crystal; symmetry; system; method; remark; result; experiment
MoS2; -; sheet; DFT (PBE); -; electron affinity 4.25 eV; -
trigonal C3Nb2Ta; P-3m1; -; DFT (PBEsol); -; resistivity times mean free path, ρλ (along c) 7.927 10⁻¹⁶ Ω m²; -
rhombohedral LiO6Sr3Ta; R-3c; -; r²SCAN+D3(BJ); -; "shear modulus (Hill average) 54.59 GPa; Young's modulus (Hill average) 139.6 GPa; elastic constant C11 194.0 GPa; elastic constant C12 84.64 GPa; elastic constant C13 49.84 GPa"; -
tetragonal BaCaF4; P4/mmm; (001) biaxial strain, ε∥ = +3%, ε⊥ = 0; MACE-MPA-0 (machine-learned potential); -; "energy relative to the unstrained cell 12.93 meV/atom; mean in-plane stress, positive in tension 3.736 GPa"; -
trigonal SSe3Zr2; P-3m1; -; HSE06@PBE; -; calculated band gap 0.95 eV; -
tetragonal AuGeHf; I4/mmm; lattice fixed to that of HfCuGe; DFT (PBEsol); -; "mean distance to the nearest neighbour 2.556 Å; mean distance from the Au site to its 12 nearest neighbours 2.752 Å"; -
hexagonal Mo3N4Ti; P-6m2; uniaxially strained by +1.6% along [11-20]; MS2; -; "density of states within about 0.2 eV of the Fermi level 0.436 states/eV per atom; energy relative to the unstrained cell 3.863 meV/atom; uniaxial stress, positive in tension 7.804 GPa"; -
orthorhombic NbRu3TaTi; Pmm2; under 4 GPa; DFT (PBEsol); -; "longest distance from Nb to its first shell of neighbours 3.252 Å; change in volume -1.533 %"; -
orthorhombic lead(II) fluoride; -; -; DFT (PBE); doubtful: it includes the strain energy of another functional's geometry; energy of formation -2.35 eV per atom; formation enthalpy -666.5 kJ/mol (orthorhombic, 298 K)
SiO2; P6222; +2.25% shear strain between [1-100] and [11-20]; HSE06@PBE; -; calculated band gap 7.48 eV; unstrained SiO2 (amorphous, fused silica): band gap 9.0 eV (298 K)
hexagonal barium nonahydridorhenate; P63/mmc; lattice fixed to that of SrReH9; DFT (PBE); -; "mean distance to the nearest neighbour 1.774 Å; mean distance from the Ba site to its 18 nearest neighbours 2.720 Å"; -
m-zirconium dioxide; -; uniaxially strained by -1% along [010]; DFT (PBEsol); -; "lattice constant a 5.155 Å; lattice constant b 5.163 Å; lattice constant c 5.327 Å; density 5.859 g/cm³; mean distance to the nearest neighbour 2.077 Å; shortest distance from O to its first shell of neighbours 2.043 Å"; "ZrO2 (P21/c): a = 5.151, b = 5.212, c = 5.317 Å (high-resolution neutron powder diffraction, on the paper's own axes); unstrained ZrO2 (monoclinic, P21/c): density 5.65 g/cm³"